Task: estimate the PBEsol result for Zn5CdMgO7 (space group R3m) (2.5 GPa).
Answer: volume 12.2 Å³ per atom

Q: What does r2SCAN give for Ni2Co3GeSi4 (space group Amm2)?
A: The volume is 10.9 Å³ per atom.

Task: estimate the PBEsol result for BaCaPb (space group Pnma) (-1.5% biaxial strain in the (100) plane).
Answer: calculated smallest direct gap 0.159 eV

Q: What does MACE-MPA-0 (machine-learned potential) give for NiFe2 (space group Immm) (biaxially strained by +2% in the (010) plane, cell otherwise fixed)?
A: The energy relative to the unstrained cell is 8.430 meV/atom and the mean in-plane stress, positive in tension is 5.596 GPa.

Task: estimate the OFR2 result for CaFeAs2O6 (space group R3).
Answer: net magnetic moment 0.40 μB per atom

Q: What does BLYP give for PdTa (space group P4/nmm)?
A: The density of states within about 0.2 eV of the Fermi level is 0.723 states/eV per atom and the mean Fermi velocity is 4.066 10⁵ m/s.

Q: What does rev-vdW-DF2 give for As10Te3 (space group R-3m) (1.5 GPa)?
A: The calculated band gap is 0.00 eV.

Task: estimate the rSCAN result for NbW6Al (space group P4/mmm).
Answer: density of states within about 0.2 eV of the Fermi level 0.713 states/eV per atom

Q: What does r2SCAN give for ZnCdSr2O2Te2 (space group P3m1)?
A: The mean electron effective mass is 0.23 electron masses.

Task: estimate the rev-vdW-DF2 result for Sn5MgO6 (space group P4mm) (3 GPa).
Answer: calculated smallest direct gap 1.530 eV

Q: What does PBEsol give for AgPd2Cr (space group P4/mmm) (16 GPa)?
A: The density of states within about 0.2 eV of the Fermi level is 0.754 states/eV per atom, the mean Fermi velocity is 3.068 10⁵ m/s, the spin polarisation near the Fermi level is 81.22 % and the largest spin moment on one atom is 3.084 μB.

Q: What does PBEsol give for InPd4Ni (space group Cmmm) (3 GPa)?
A: The density of states within about 0.2 eV of the Fermi level is 0.935 states/eV per atom, the spin polarisation near the Fermi level is -35.75 % and the largest spin moment on one atom is 0.409 μB.

Q: What does TM give for Fe2MnTa3 (space group P4/mmm)?
A: The spin polarisation near the Fermi level is 60.03 %.

Task: estimate the LDA result for NbInF3 (space group Pm-3m) (remark: doubtful: a missing or small moment may come from starting with too little spin, or none).
Answer: volume 14.8 Å³ per atom

Task: estimate the r2SCAN result for Al3LaMg4 (space group P4/mmm) (biaxially strained by -3% in the (100) plane, cell otherwise fixed).
Answer: mean distance to the nearest neighbour 2.760 Å, shortest distance from Al to its first shell of neighbours 2.437 Å and longest distance from Al to its first shell of neighbours 2.774 Å

In experiments on GaAu2 (Cmc21), the volume is 16.81 Å³/atom (diffraction).
Q: What does r2SCAN give for GaAu2 (space group Fm-3m)?
A: The volume is 18.8 Å³ per atom.